First-principles data

formula & space group & system & theory & remark & result & experimental value \\
\hline
LN-type O$_{3}$SnZn & - & +3.6% uniaxial strain along [1-100], other dimensions held & DSH & - & calculated energy gap 3.63 eV & unstrained O3SnZn (R3c): band gap = 3.4 eV \\
CdCl$_{6}$InTi & P312 & - & WC & - & largest local spin magnetic moment μ$_{spin}$ 0.792 μB & - \\
PdRuV$_{6}$ & Pm-3 & - & r2SCAN meta-GGA & - & enthalpy of formation -0.24 eV/atom & - \\
Ga4Al2P3As3 & Pm & +1.2% uniaxial strain along [100] & r2SCAN meta-GGA & - & average volume per atom 21.7 Å3/atom & - \\
parawollastonite-type CdO$_{3}$Si & - & -1% uniaxial strain along [010] & DFT (PBEsol) & - & electron effective mass 0.37 m0 & - \\
Hf$_{8}$PtRu$_{3}$ & P4/mmm & - & PET-OMat-S (machine-learned potential) & - & elastic constant C$_{44}$ 61.31 GPa; Poisson's ratio ν$_{H}$ in the Hill approximation 0.315; polycrystalline longitudinal elastic wave velocity v$_{l}$ 4.083 km s⁻¹; v$_{t}$ (polycrystal) 2.120 km s⁻¹; elastic-constant Debye temperature T$_{D}$ 265.5 K & - \\
LaN & Fm-3m & on the lattice of ThN & CHGNet 0.3.0 (machine-learned potential) & - & polycrystalline longitudinal elastic wave velocity v$_{l}$ 5.313 km s⁻¹; v$_{t}$ (polycrystal) 2.338 km s⁻¹; elastic-constant Debye temperature T$_{D}$ 303.9 K & unstrained LaN (Fm-3m): Debye temperature = 300 K (calorimetric) \\
ε-Co$_{3}$N & - & -0.5% biaxial strain in the (11-20) plane & SevenNet-l3i5 (machine-learned potential) & - & strain-induced change in total energy 0.261 meV per atom; average of the two in-plane principal stresses (tension taken as positive) -0.814 GPa & - \\
CaZnAsI & R-3m & +1.8% shear strain between [1-100] and [0001] & MACE-MPA-0+D3(BJ) (machine-learned potential) & - & strain-induced change in total energy 0.275 meV per atom; shearing stress 0.171 GPa & - \\
CsHgRbTe & P-43m & - & LAK & - & average volume per atom 44.3 Å3/atom & - \\
CH$_{3}$N$_{3}$O$_{2}$S & P-1 & at 0.5 GPa & rVV10 & - & calculated direct band gap 3.901 eV & - \\
CdClI & P2$_{1}$/m & +3.6% uniaxial strain along [001], other dimensions held & HSE12 & - & calculated direct band gap 3.694 eV & - \\
Al$_{2}$LaLuO$_{6}$ & P4/mmm & at 12 GPa & HSE06 hybrid DFT & - & calculated direct band gap 5.274 eV; harmonic average of the effective mass of holes over crystal directions 0.813 m0 & - \\
6H-Ba$_{3}$O$_{9}$SrTa$_{2}$ & - & - & B3PW91 & - & calculated direct band gap 6.109 eV & - \\
RaAgSF & P4/nmm & - & DFT (PBEsol) & doubtful & static ε$_{r}$ 15.8 & - \\
Al$_{4}$CO$_{4}$ & Cmc2$_{1}$ & -1% uniaxial strain along [100] & HSE06 hybrid DFT & - & calculated energy gap 5.24 eV & - \\
ordered NaBr$_{0.5}$I$_{0.5}$ & P4/mmm & P2/m order with 67% unlike pairs & DFT (PBEsol) & - & energy relative to the ordered R-3m structure 11.91 meV per atom & - \\
ordered InSb$_{0.5}$As$_{0.5}$ & P-6m2 & at 1 GPa & DFT (PBEsol) & - & average volume per atom 24.9 Å3/atom & - \\
wurtzite CdTe & P6$_{3}$mc & +3.6% shear strain between [11-20] and [1-100] & DFT-LDA & - & calculated energy gap 0.36 eV & CdTe (P63mc): band gap = 1.47 eV (film, UV-Vis absorption) \\
Nb2CSb MAX phase & P63/mmc & - & HSE06 hybrid DFT & - & lowest zone-centre optic mode frequency (negative when imaginary) 92.78 1/cm & - \\
CaF$_{6}$In & Fm-3m & +3% biaxial strain in the (001) plane & MACE-MPA-0 (machine-learned potential) & - & strain-induced change in total energy 4.855 meV per atom; average of the two in-plane principal stresses (tension taken as positive) 1.185 GPa & - \\
alpha-CO & - & - & rev-vdW-DF2 & - & calculated direct band gap 5.818 eV & - \\
LuPd$_{3}$ & Pm-3m & - & r2SCAN meta-GGA & - & elastic constant C$_{44}$ 82.02 GPa; Poisson's ratio ν$_{H}$ in the Hill approximation 0.319; polycrystalline longitudinal elastic wave velocity v$_{l}$ 4.339 km s⁻¹; v$_{t}$ (polycrystal) 2.239 km s⁻¹; elastic-constant Debye temperature T$_{D}$ 292.1 K & - \\
CaGaPt$_{2}$Y & Imm2 & - & HSE06 hybrid DFT & - & mean density of states in a window of roughly ±0.2 eV centred on E$_{F}$ 0.526 states/eV per atom; G$_{Hill}$ 36.87 GPa; polycrystalline Young's modulus (Hill) 98.30 GPa; Poisson's ratio ν$_{H}$ in the Hill approximation 0.333; polycrystalline longitudinal elastic wave velocity v$_{l}$ 3.972 km s⁻¹; v$_{t}$ (polycrystal) 1.988 km s⁻¹ & - \\
AlCoPt$_{6}$ & P4/mmm & - & PET-OMat-S (machine-learned potential) & - & bulk elastic modulus 214 GPa & - \\
CaK$_{2}$Se$_{2}$ & P-3m1 & -0.8% biaxial strain in the (10-10) plane & DFT (PBEsol) & - & electron effective mass 0.25 m0 & - \\
4H-S$_{2}$Sn & - & - & B3PW91 & - & calculated energy gap 2.51 eV & band gap = 2.22 eV (4-layer polytype, optical absorption) \\
ordered Sn$_{0.5}$Si$_{0.125}$Ge$_{0.375}$ & R3m & - & r2SCAN meta-GGA & - & average volume per atom 28.5 Å3/atom & - \\
HfO$_{6}$Pb$_{2}$Sn & P4/mmm & - & DFT (PBEsol) & - & average volume per atom 13.7 Å3/atom & - \\
Ag$_{2}$LaSSbTe$_{3}$ & Pm & - & rVV10 & - & enthalpy of formation -0.60 eV/atom & - \\
Ta5C3As2 & R-3m & on the lattice of Ta5C3P2 & r2SCAN meta-GGA & - & mean density of states in a window of roughly ±0.2 eV centred on E$_{F}$ 0.357 states/eV per atom & - \\
Bi$_{2}$Nb$_{3}$VZr$_{3}$ & P-62m & - & HSE12 & - & average volume per atom 20.6 Å3/atom & - \\